[r2SCAN+D3(BJ)] BiInSb2Te6 [Cm]: volume = 33.0 Å³ per atom
[PET-OMat-S (machine-learned potential)] Fe10HfTi [C2/m]: transverse speed of sound in a polycrystal = 2.714 km/s, elastic Debye temperature = 391.2 K
[DFT (r2SCAN)] MgHg4S4Se [R3m], +1.6% biaxial strain in the (0001) plane, other dimensions held: energy relative to the unstrained cell = 5.254 meV/atom, mean in-plane stress, positive in tension = 1.949 GPa
[PET-MAD-S 1.6 (machine-learned potential)] GeIn2Ni3 [P6/mmm], under biaxial strain of -0.8% in the (11-20) plane (remark: without LO-TO splitting): highest zone-center phonon frequency = 297 cm⁻¹
[DFT (r2SCAN)] Ag3Pd5 [Cmmm], [010] axis strained uniaxially by +1.6%: density of states within about 0.2 eV of the Fermi level = 0.721 states/eV per atom, energy relative to the unstrained cell = 0.850 meV/atom, uniaxial stress, positive in tension = 1.319 GPa
[DFT (LDA)] CaO6Pb2W [C2/m] (remark: doubtful: it includes the strain energy of another functional's geometry): formation energy = -2.29 eV per atom
[DFT (r2SCAN)] wurtzite MgSe [P63mc], +1.2% biaxial strain in the (10-10) plane: lattice constant c = 6.887 Å, density = 3.236 g/cm³, mean distance to the nearest neighbour = 2.574 Å, shortest distance from Se to its first shell of neighbours = 2.574 Å, longest distance from Se to its first shell of neighbours = 2.591 Å, strain normal to the (10-10) plane = -1.201 % [observed: unstrained MgSe (hexagonal, P63mc): a = 4.145, c = 6.723 Å; unstrained MgSe (phase not stated): density 4.21 g/cm³]
[hybrid DFT (HSE06)] 2H-silver aluminate, under biaxial strain of -0.75% in the (11-20) plane: computed band gap = 2.96 eV [observed: unstrained AgAlO2 (Pna21): band gap 2.83 eV]